rSCAN predicts that Si₅C₃ (Pm) (+2% strain along the [100] axis, no transverse cell relaxation) has a density of electronic states g(E) within roughly 0.2 eV on either side of the Fermi level of 0.127 states/eV per atom.
rev-vdW-DF2 predicts that NiCu₂Al (Cmmm) (+3% biaxial strain in (010), no Poisson relaxation) has a density of electronic states g(E) within roughly 0.2 eV on either side of the Fermi level of 0.541 states/eV per atom and an average electron speed at the Fermi level of 4.573 10⁵ m/s.
DFT-PBEsol predicts that SnGeSi (P3̄m1) (uniaxial strain ε = -0.75% along [112̄0]) has a density of electronic states g(E) within roughly 0.2 eV on either side of the Fermi level of 0.056 states/eV per atom.
DFT-r2SCAN predicts that Co4Al3Si (R3) (+0.8% biaxial strain in the (0001) plane) has a density of electronic states g(E) within roughly 0.2 eV on either side of the Fermi level of 0.677 states/eV per atom, a degree of spin polarisation around E_F of -43.47 % and a maximum local spin moment of 0.816 Bohr magnetons.
DFT-r2SCAN gives Nb₂MoSi₆ (C222) ((001) in-plane biaxial strain of -2.25%) a density of electronic states g(E) within roughly 0.2 eV on either side of the Fermi level of 0.350 states/eV per atom, a strain energy of 19.51 meV atom⁻¹ and a direction-averaged in-plane stress σ_ip (positive for tension) of -10.02 GPa.
optB88-vdW predicts that NbO₂ (R3m) (pressurized to 8 GPa) has a density of electronic states g(E) within roughly 0.2 eV on either side of the Fermi level of 0.767 states/eV per atom and an average electron speed at the Fermi level of 2.281 10⁵ m/s.
SCAN gives IrSn2 (Fm-3m) a density of electronic states g(E) within roughly 0.2 eV on either side of the Fermi level of 0.380 states/eV per atom and an average electron speed at the Fermi level of 8.322 10⁵ m/s.
r2SCAN+rVV10 predicts that PtAu (P4/mmm) (-0.5% biaxial strain in the (110) plane) has a density of electronic states g(E) within roughly 0.2 eV on either side of the Fermi level of 0.740 states/eV per atom, an average electron speed at the Fermi level of 5.292 10⁵ m/s, a strain energy of 0.309 meV atom⁻¹ and a direction-averaged in-plane stress σ_ip (positive for tension) of -0.671 GPa.
TPSS predicts that CuInO2 (R3m) (at 1.5 GPa) has a density of electronic states g(E) within roughly 0.2 eV on either side of the Fermi level of 0.392 states/eV per atom and an average electron speed at the Fermi level of 1.870 10⁵ m/s.
Experiment gives KCrF3 (C2/m) an ordered moment of 3.34 μB (for Cr, at 10 K, by neutron diffraction, on a polycrystal). DFT-PBEsol predicts that cubic perovskite KCrF₃ has a density of electronic states g(E) within roughly 0.2 eV on either side of the Fermi level of 0.183 states/eV per atom, a degree of spin polarisation around E_F of 100 % and a maximum local spin moment of 3.695 Bohr magnetons.
PW91 predicts that AuAg3Sn4 (P2/m) (on the lattice of AuCu3Sn4) has a density of electronic states g(E) within roughly 0.2 eV on either side of the Fermi level of 0.314 states/eV per atom.
LAK gives GeSn₅ (P3m1) (uniaxial strain ε = -3% along [0001]) a density of electronic states g(E) within roughly 0.2 eV on either side of the Fermi level of 0.052 states/eV per atom.
DFT-PBEsol gives Re₃Ir (I4/mmm) ((001) in-plane biaxial strain of -1%) a density of electronic states g(E) within roughly 0.2 eV on either side of the Fermi level of 0.723 states/eV per atom, an average electron speed at the Fermi level of 5.816 10⁵ m/s, a strain energy of 6.432 meV atom⁻¹ and a direction-averaged in-plane stress σ_ip (positive for tension) of -7.362 GPa.
DFT-r2SCAN predicts that Ag2InGe (Fm-3m) has a density of electronic states g(E) within roughly 0.2 eV on either side of the Fermi level of 0.484 states/eV per atom and an average electron speed at the Fermi level of 9.242 10⁵ m/s.
DFT-PBEsol predicts that Pt₃Zn₃SiSn (Amm2) has a density of electronic states g(E) within roughly 0.2 eV on either side of the Fermi level of 0.355 states/eV per atom.
PW91 predicts that CaAg (Cmcm) has a density of electronic states g(E) within roughly 0.2 eV on either side of the Fermi level of 0.588 states/eV per atom and an average electron speed at the Fermi level of 5.544 10⁵ m/s.
PBE+D3(BJ) gives CdI2-type PtSe₂ (+1.5% biaxial strain in (0001), no Poisson relaxation) a density of electronic states g(E) within roughly 0.2 eV on either side of the Fermi level of 0.249 states/eV per atom and an average electron speed at the Fermi level of 4.654 10⁵ m/s.
PW91 predicts that a 2D sheet of MoZrSe₄ (at the lattice parameters of MoReSe₄) has a density of electronic states g(E) within roughly 0.2 eV on either side of the Fermi level of 0.636 states/eV per atom.
DFT (LDA) gives umangite (Cu₃Se₂) (+2% biaxial strain in (001), no Poisson relaxation) a density of electronic states g(E) within roughly 0.2 eV on either side of the Fermi level of 0.839 states/eV per atom.
DFT-PBEsol gives WRu₄Ir (Amm2) (uniaxial strain ε = -1.2% along [100]) a density of electronic states g(E) within roughly 0.2 eV on either side of the Fermi level of 0.815 states/eV per atom, a strain energy of 3.571 meV atom⁻¹ and a stress along the uniaxial loading direction (positive for tension) of -6.891 GPa.
revPBE gives NbN (P6₃mc) a density of electronic states g(E) within roughly 0.2 eV on either side of the Fermi level of 0.298 states/eV per atom and an average electron speed at the Fermi level of 3.245 10⁵ m/s.
DFT-PBE predicts that Hf₂Zr₃N₅ (R3̄m) ((0001) in-plane biaxial strain of +3%) has a density of electronic states g(E) within roughly 0.2 eV on either side of the Fermi level of 0.331 states/eV per atom, a strain energy of 28.01 meV atom⁻¹ and a direction-averaged in-plane stress σ_ip (positive for tension) of 12.59 GPa.
DFT-PBE predicts that SnSeTe (P3̄m1) has a density of electronic states g(E) within roughly 0.2 eV on either side of the Fermi level of 0.526 states/eV per atom.
DFT-PBE predicts that Hf₃N₂ (R3m) (+1.6% biaxial strain in (101̄0), no Poisson relaxation) has a density of electronic states g(E) within roughly 0.2 eV on either side of the Fermi level of 0.595 states/eV per atom, a strain energy of 10.46 meV atom⁻¹ and a direction-averaged in-plane stress σ_ip (positive for tension) of 7.393 GPa.